First-principles data

formula  space group  system  method  remark  result  experiment
Be₂MgSb₂  P3̄m1  -  r2SCAN  without LO-TO splitting  ω_max(Γ) 425 cm-1  -
SnTi₂Zr₂Sb  I4mm  -  PET-OMAD-S (machine-learned potential)  -  second-order elastic constant C44 43.74 GPa; ν_VRH 0.344; vL (polycrystal) 4.729 km/s; polycrystalline shear wave velocity 2.304 km/s; elastic-constant Debye temperature TD 283.2 K  -
ScKTe₂  P6₃/mmc  -  HSE06  -  wavenumber of the lowest-lying optical phonon at the Brillouin zone centre (negative if imaginary) 30.07 cm-1  -
Li2GeSe3  Cc  -  WC  -  calculated band gap 1.7 eV  -
Sn₂Al₂Si₂O₁₁  P1̄  -  HSE06+D3(BJ)  -  CBM effective mass 0.51 mₑ  -
Pb₉Gd₂La  P3̄m1  -  PBEsol  -  B0 55 GPa  -
Zn₂K₂PAs  P6̄m2  -  MS2  -  formation enthalpy -0.4 eV per atom  -
Ca2Rh2Ag  C2/m  -  r2SCAN+SOC  -  calculated band gap 0.0 eV  -
PbTlKI₄  Cm  -  HSE06  -  average distance from Tl to its 8 nearest neighbors 3.681 Å; average distance from K to its 8 nearest neighbors 3.700 Å  -
AuCuTlRbI₄  C2  -  HSE06  -  unit cell dimension a 12.19 Å; b-axis lattice constant 9.072 Å; c 8.465 Å; density 5.147 g cm⁻³; average nearest-neighbour interatomic distance 2.789 Å; lattice parameter β (conventional cell) 133.1 °  -
ZnMnSi  I4/mmm  -  PBEsol  without LO-TO splitting  ω_max(Γ) 449 cm-1  -
Sn₂ZnCoO₆  R3  -  PBEsol  -  density 6.714 g cm⁻³; average nearest-neighbour interatomic distance 2.030 Å; unit cell dimension a 5.301 Å; c 13.95 Å; average distance from the Co site to its 6 nearest neighbors 2.111 Å  -
Zn₄CdS₅  R3m  -  TASK  -  calculated band gap 3.2 eV  Zn4CdS5 (alloy, F-43m): band gap 3.25 eV (film, 190 nm, optical absorption)
NiMo₂  I4/mcm  -  rVV10  -  volume per atom 14 Å^3/atom  -
NiRh2Ga3  P4/mmm  on the lattice of IrRh2Ga3  LDA (VWN)  -  density of states N(E) averaged over approximately EF ± 0.2 eV 0.552 states/eV per atom  -
monoclinic nickel diphosphide  -  biaxial ε∥ = +1.5%, (010) plane  PET-OMat-S (machine-learned potential)  -  wavenumber of the lowest-lying optical phonon at the Brillouin zone centre (negative if imaginary) 118.5 cm-1  -
GaAlY  P6̄m2  -  GAM  doubtful: it relaxed to a cell whose proportions differ from the given one's by over 8%  second-order elastic constant C13 52.31 GPa; second-order elastic constant C33 141.1 GPa; second-order elastic constant C44 104.5 GPa; orientationally averaged unscreened plasma frequency 4.704 eV; free-carrier plasma energy in the ab plane 3.871 eV; ωp ∥ c 6.034 eV  -
GaBr2I  C2/m  at 4 GPa  HSE06+BSE  -  binding energy Eb of the lowest-energy direct exciton 0.769 eV; energy of the lowest optically active exciton 3.129 eV; n_BSE(589 nm) 2.340  -
Al₂Se₅  I4/m  biaxial ε∥ = +0.5%, (001) plane  r2SCAN+D3(BJ)-ATM  -  wavenumber of the lowest-lying optical phonon at the Brillouin zone centre (negative if imaginary) 98.63 cm-1; average ε∞ 8.411; long-wavelength index of refraction (isotropic average) 2.900; birefringence (ne − no) -0.740  -
AlC₂  P6/mmm  keeping the AlB₂ lattice  HSE06  -  wavenumber of the lowest-lying optical phonon at the Brillouin zone centre (negative if imaginary) -1224 cm-1  -
AgScS₂  C2  -  r2SCANh  -  calculated minimum direct band gap 2.712 eV  -
ZrSe  P4/nmm  keeping the ZrS lattice  optB88-vdW  -  density of states N(E) averaged over approximately EF ± 0.2 eV 0.667 states/eV per atom  -
TeO3  R-3c  +0.8% biaxial strain in the (10-10) plane  PET-MAD-S 1.6 (machine-learned potential)  -  strain energy Es 1.350 meV atom⁻¹; ⟨σ∥⟩ (tension positive) 2.313 GPa  -
YBS₃  C2/m  under biaxial strain of +2.25% in the (001) plane, other dimensions fixed  PET-OMAD-S (machine-learned potential)  -  wavenumber of the lowest-lying optical phonon at the Brillouin zone centre (negative if imaginary) 94.51 cm-1  -